First-principles data

Within rev-vdW-DF2+SOC, hexagonal vanadium(IV) selenide (P63mc) is found to have a calculated band gap of 0.00 eV. RuCo2NiRh2Al6 (Pmm2) was studied in HSEsol, where its calculated band gap equals 0.00 eV. Within evGW0@r2SCAN, InBAl2N4 (P3m1) is found to have a calculated band gap of 2.42 eV. Within B3PW91, Ruddlesden-Popper Sr2TiO4 (I4/mmm) is found to have a calculated band gap of 3.79 eV. In experiments on it, the band gap is 3.52 eV (powder, 295 K, diffuse reflectance). Within HSE, tetragonal La1 Pd1 Sb2 (P4/nmm) (on the lattice of UPdSb2) is found to have a calculated band gap of 0.00 eV. Within GW (G0W0 from r2SCAN), monoclinic Hf3 O18 Y4 Zr3 (Cm) is found to have a calculated band gap of 4.48 eV. Within HSE06+D3(BJ), C10H8Br2F2Sb2Pt (P-1) is found to have a calculated band gap of 0.70 eV. Within GW (G0W0 from r2SCAN), tetragonal dimercury diiodide (I4/mmm) is found to have a calculated band gap of 3.00 eV. As measured, HgI (I4/mmm) has a band gap of 2.37 eV (at 300 K, by optical absorption, on a single crystal).